Simulation summary

| Formula | Space group | Method | Result | observed |
|---|---|---|---|---|
| Cs3Ca2F7 | I4/mmm | HSE06 | theoretical least direct gap 8.59 eV | - |
| Ni17Ga6O26 | P1 | r²SCAN+U | theoretical least direct gap 2.78 eV | - |
| Rb2PuO4 | I4/mmm | r2SCAN | theoretical least direct gap 0.73 eV | - |
| BiO2 | P21/c | r2SCAN | theoretical least direct gap 0.82 eV | BiO2 (C2/c): optical gap 2.0 eV (at an unstated temperature) |
| CaPbO3 | Pnma | HSE06 | theoretical least direct gap 1.76 eV; theoretical band gap with spin-orbit coupling 1.75 eV; density 7.24 g/cm³; energy above competing phases 26 meV/atom | - |
| PdH2TeO6 | P1 | HSE06 | theoretical least direct gap 3.46 eV | - |
| SnGe4Si3 | P63mc | HSE06 | theoretical least direct gap 0.51 eV; theoretical band gap with spin-orbit coupling 0.41 eV | - |
| Rb2NaNbF6 | P21/c | HSE06 | theoretical least direct gap 2.32 eV | - |
| LiLa2FeO6 | R-3 | HSE06 | theoretical least direct gap 2.84 eV | - |
| SiC | P3m1 | HSE06 | theoretical least direct gap 3.34 eV | SiC (3C, F-43m): smallest direct gap 5.8 eV (X5v-X1c critical point transition, assigned with band calculation, reflectivity) |
| rutile ZnF2 | P42/mnm | HSE06 | theoretical least direct gap 6.19 eV | band gap 7.0 eV |
| Fr2O | P-3m1 | HSE06 | theoretical least direct gap 2.27 eV; theoretical band gap with spin-orbit coupling 1.59 eV | - |
| KNaCa2Gd4Al2Ti2O16 | Cmm2 | HSE06 | theoretical least direct gap 3.83 eV | - |
| T-YTaO4 | I41/a | HSE06 | theoretical least direct gap 6.38 eV | YTaO4 (C2/c): optical gap 5.0 eV (single crystal, absorption edge from Tauc plots of polarized transmittance) |
| K2PdSe2 | Cmc21 | HSE06 | theoretical least direct gap 2.36 eV; theoretical band gap with spin-orbit coupling 2.01 eV | - |
| CaCN2 | P63/mmc | HSE06 | theoretical least direct gap 4.84 eV | - |
| LaMo2SbO9 | C2/c | HSE06 | theoretical least direct gap 4.37 eV; theoretical band gap with spin-orbit coupling 4.32 eV | - |
| ilmenite KSbO3 | - | HSE06 | theoretical least direct gap 4.92 eV; theoretical band gap with spin-orbit coupling 4.72 eV | - |
| Rb2ZnSnO4 | Pca21 | HSE06 | theoretical least direct gap 3.70 eV; theoretical band gap with spin-orbit coupling 3.69 eV | - |
| CsAl2SbTe2 | P-4m2 | HSE06 | theoretical least direct gap 1.74 eV; theoretical band gap with spin-orbit coupling 1.52 eV | - |
| NaPaO3 | P4/nmm | HSE06 | theoretical least direct gap 3.84 eV | - |
| B5C2N5 | P-1 | HSE06 | theoretical least direct gap 2.16 eV | - |
| InAlCl4 | I41/a | HSE06 | theoretical least direct gap 4.98 eV; theoretical band gap with spin-orbit coupling 4.87 eV | - |
| CsRbTl2Te4 | I422 | HSE06 | theoretical least direct gap 1.36 eV; theoretical band gap with spin-orbit coupling 0.60 eV | - |